DFT results

At the GGA-PBEsol level, ordered Al₀.₅In₀.₅ (No. 123) shows a DOS within ~0.4 eV of EF of 0.438 states/eV per atom and an ω_max(Γ) of the simulation cell of 192.6 cm⁻¹. At the PET-OMat-S (machine-learned potential) level, ordered Si₀.₅Ge₀.₂₅Sn₀.₂₅ (No. 42) (-1.5% axial strain in the [010] direction) shows a cell volume per atom of 25.9 A^3/atom. At the r²SCAN level, PbFCl-type CaFCl (pressure: 2 GPa) shows a calculated energy gap of 6.27 eV. At the GGA-PBEsol level, rock-salt silver monobromide (No. 225) (pressure: 8 GPa) (remark: without LO-TO splitting) shows a maximum zone-center phonon frequency (no LO-TO splitting) of 128 cm⁻¹. As measured, AgBr (Fm-3m) at ambient pressure has a highest zone-centre phonon of 79 cm⁻¹ (290 K, far-infrared reflection). At the PBE0@PBE level, cubic zinc monosulfide shows a calculated energy gap of 4.13 eV. In the lab, it shows a band gap of 3.8 eV (zincblende, direct). At the PET-OMAD-S (machine-learned potential) level, InGaPAs (R3m) shows an elastic constant C44 of 27.65 GPa, a Poisson's ratio (Hill) of 0.277, a theoretical Vickers hardness (Hv, empirical model) of 4.965 GPa, a longitudinal sound speed in the polycrystalline material of 4.616 km s⁻¹, a polycrystalline transverse sound velocity of 2.562 km s⁻¹ and a Debye temperature (elastic) of 294.3 K. At the GGA-PBEsol level, HfTaC₂ (No. 123) shows a DOS within ~0.2 eV of EF of 0.268 states/eV per atom, a mean Fermi velocity ⟨vF⟩ of 7.897 10⁵ m/s, a G_Hill of 222.6 GPa, a Young's modulus (Voigt–Reuss–Hill average) of 534.4 GPa, an elastic constant C11 of 574.2 GPa and an elastic constant C12 of 195.6 GPa. Experiment gives HfTaC2 (alloy, Fm-3m) a Young's modulus of 559.3 GPa. According to GGA-PBEsol, InGaAlP3 (P3m1) has a hole effective mass mh* harmonically averaged over directions of 0.236 mₑ, a G_Hill of 41.94 GPa, a Young's modulus (Voigt–Reuss–Hill average) of 106.7 GPa, an elastic constant C11 of 139.4 GPa and an elastic constant C12 of 48.31 GPa. According to r²SCAN, zinc-blende gallium monophosphide has a cell volume per atom of 20.3 A^3/atom. In the lab, GaP (F-43m) shows a volume of 20.24 Å³/atom (diffraction). At the GGA-PBEsol level, ScAlN2 (P-4m2) (+0.75% biaxial strain in the (100) plane) (remark: without LO-TO splitting) shows a maximum zone-center phonon frequency (no LO-TO splitting) of 648 cm⁻¹. According to GGA-PBEsol, SrRh2 (Fd-3m) has a lattice parameter a of 7.623 Å, a ρ of 8.801 g/cm³ and a mean nearest-neighbour distance of 2.850 Å. When it is measured, a = 7.706 Å (MgCu2 type, melted in iron crucible under helium) and the density is 8.605 g/cm³ (Cu2Mg type (C15)). At the GGA-PBEsol level, fluorite-type platinum dialuminide (pressure: 4.5 GPa) shows a lowest optical phonon frequency at Γ (imaginary shown as negative) of 254.2 cm⁻¹ and an average distance an electron travels between collisions at room temperature of 13.80 nm. According to GFN1-xTB (tight binding), InAlPAs (No. 156) (under biaxial strain of +2.4% in the (0001) plane) has a strain energy of 10.39 meV per atom and an average of the two in-plane principal stresses (tension taken as positive) of 2.844 GPa. At the HSE06@PBE level, Ga₂BAs₃ (No. 119) shows a calculated direct band gap of 1.251 eV. According to GGA-PBE, SrPbF₄ (No. 123) has a mixing enthalpy with respect to Fm3̄m PbF₂ and Fm3̄m SrF₂ of -1.485 meV per atom. According to GGA-PBEsol, ordered BeTe₀.₂₅Se₀.₇₅ (No. 215) has a cell volume per atom of 18.2 A^3/atom.